Ir₃P₂Pt₂ (No. 47) by r2SCAN+rVV10 -> atomic volume 14.5 Å3/atom
BiCl₈Sb (No. 14) by rev-vdW-DF2 -> atomic volume 29.7 Å3/atom
GaIr₂Mn₄Ni (No. 119) by r²SCAN -> atomic volume 13.4 Å3/atom
scandium thiophosphate (ScPS₄) (No. 2) by r2SCAN+rVV10 -> atomic volume 23.0 Å3/atom
MoNaO₆Re₂ (No. 2) by r²SCAN -> atomic volume 11.5 Å3/atom
CoO₆SnY₂ (No. 157) by r2SCAN+U+rVV10 -> atomic volume 13.4 Å3/atom
Co₂Ge₉Pd₁₆ (No. 38) by r²SCAN -> atomic volume 14.9 Å3/atom
CrO₅Ru (No. 15) by HSE06+D3 -> atomic volume 12.5 Å3/atom
CsTe3I (P2/c) by r²SCAN -> atomic volume 48.1 Å3/atom
O₅Y₃ (No. 5) by r²SCAN -> atomic volume 15.0 Å3/atom
Al₂BiRh₂ (No. 12), spin-paired calculation by r2SCAN+rVV10 -> atomic volume 17.5 Å3/atom
TiCo6Ga (Fm-3m) by PBEsol -> atomic volume 11.1 Å3/atom
TaBO4 (I41/a) by HSE06 -> atomic volume 8.1 Å3/atom; vs measured: TaBO4 (I41/amd): volume = 8.82 Å³/atom (diffraction)
Cu2MnWTe5 (P3) by r2SCAN+rVV10 -> atomic volume 25.4 Å3/atom
IrMn₃ (No. 139) by r²SCAN -> atomic volume 13.9 Å3/atom
As₄Bi₃Sc (No. 31) by r2SCAN+rVV10 -> atomic volume 25.5 Å3/atom
Cl₃O₃PSn (No. 2) by r²SCAN -> atomic volume 21.5 Å3/atom
CaFeO₂ (No. 166) by r2SCAN+U -> atomic volume 11.7 Å3/atom; vs measured: CaFeO2 (P4/mmm): volume = 12.69 Å³/atom (diffraction)
Co₇FeMn₄Zn₈ (No. 1) by r²SCAN -> atomic volume 12.7 Å3/atom
CoMn₂Zn (No. 136) by r²SCAN -> atomic volume 12.9 Å3/atom
Mg₃Sb₄ScTi (No. 160) by r2SCAN+rVV10 -> atomic volume 24.9 Å3/atom
O₅Pd₃Ti (No. 65) by HSE06 -> atomic volume 11.9 Å3/atom
LiCa6Ni5N6 (P2/m) by PBEsol -> atomic volume 14.5 Å3/atom
Fe₃(PO₄)(OH)₆·3H₂O (No. 12) by r2SCAN+U+rVV10 -> atomic volume 8.7 Å3/atom